Q: What does SevenNet-l3i5 (machine-learned potential) give for Y2CrN [R-3m]?
A: The c44 is 42.31 GPa, the Poisson's ratio from the Hill-averaged bulk and shear moduli is 0.274, the longitudinal sound velocity vl (polycrystalline) is 4.346 km s⁻¹, the aggregate shear-wave velocity VS is 2.425 km s⁻¹ and the θD^el is 295.0 K.

Q: What does AM05 give for Cu3Te2 [P4mm]?
A: The E_form is -0.04 eV/atom.

Task: estimate the HSE12 result for Au2Ag8InSb [C2/m] (under 10 GPa).
Answer: calculated bandgap energy 0.00 eV

Task: estimate the GLLB-SC result for tin diselenide (SnSe2) [I-42d] (uniaxial strain ε = -4.5% along [110]).
Answer: calculated direct gap Eg,dir 2.563 eV
In experiments on unstrained SnSe2 (P-3m1), the smallest direct gap is 1.62 eV (optical measurement).

Task: estimate the r2SCAN result for wurtzite boron nitride.
Answer: average κL at 300 K 657.0 W/m·K, phonon thermal conductivity perpendicular to the c-axis at 300 K 670.1 W/m·K, lattice thermal conductivity κL along c at 300 K 630.6 W/m·K and isotopically pure lattice thermal conductivity κ_pure at 300 K, averaged over x, y and z 1297 W/m·K
Measurements on BN (P63/mmc) find a thermal conductivity of 4.8 W/(m K) (along c, 295 K, time-domain thermoreflectance). Measurements on BN (hexagonal, P63/mmc) find a thermal conductivity of 585 W/(m K) (in the basal plane, bulk, boron-10 isotopically enriched). Measurements on BN (phase not stated) find a thermal conductivity of 60 W/(m K) (ceramic, 298 to 373 K).

Q: What does r2SCAN give for scandium(III) sulfide (Sc2S3) [R-3c] (+0.8% (11-20) biaxial strain)?
A: The lattice parameter along the a axis is 6.480 Å, the c-axis lattice parameter is 17.76 Å, the ρ is 2.894 g/cc, the nearest-neighbor distance averaged over all atoms is 2.558 Å, the minimum distance from S to its nearest neighbors is 2.556 Å and the distance from sulfur to the furthest atom in its first coordination sphere is 2.631 Å.
In the lab, unstrained Sc2S3 (Fddd) shows a density of 2.917 g/cm³ (x-ray).

Task: estimate the mBEEF result for BaRh3B2 [P6/mmm] ((0001) plane strained biaxially by +2%, remaining dimensions unchanged).
Answer: density of states within about 0.2 eV of the Fermi energy 0.280 states/eV per atom, strain energy 13.56 meV atom⁻¹ and half-trace of the in-plane stress tensor (compression negative) 8.076 GPa

Task: estimate the SevenNet-0 (machine-learned potential) result for PdInO2 [R-3m].
Answer: c44 11.53 GPa, Poisson's ratio from the Hill-averaged bulk and shear moduli 0.414, longitudinal sound velocity vl (polycrystalline) 4.761 km s⁻¹, aggregate shear-wave velocity VS 1.825 km s⁻¹ and θD^el 249.7 K

Task: estimate the PBEsol+DMFT result for CaNi2AgZn2 [P-3m1].
Answer: largest long-lived d-shell local moment in the paramagnetic state 0.056 Bohr magnetons, max. d-shell μ_inst 0.875 Bohr magnetons and quasiparticle mass enhancement factor m*/mb 1.167

Q: What does vdW-DF-cx give for Mg4IrCu [I422] (under 10 GPa)?
A: The density of states within about 0.2 eV of the Fermi energy is 0.209 states/eV per atom.

Task: estimate the rVV10 result for hafnium triselenide (HfSe3) [P21/m].
Answer: lowest q = 0 optical phonon frequency ν_opt (minus sign if imaginary) 43.02 cm⁻¹

Task: estimate the PBEsol result for In3Ga [Pm-3m] (remark: without LO-TO splitting).
Answer: highest optical phonon frequency at Γ 125 cm⁻¹

Task: estimate the HSE06 result for MgAgP [P4/nmm] (remark: without LO-TO splitting).
Answer: highest optical phonon frequency at Γ 333 cm⁻¹

Q: What does PBEsol give for CdAlBiSe [R3m]?
A: The calculated bandgap energy is 0.00 eV.

Task: estimate the PBEsol result for Ca2PdAgP2 [P-6m2] (cell parameters taken from Ca2PdCuP2).
Answer: (ρλ)_c 10020 10⁻¹⁶ Ω m²

Q: What does WC give for Mg3Ir2RhIn3 [P-62m]?
A: The density of states within about 0.2 eV of the Fermi energy is 0.472 states/eV per atom.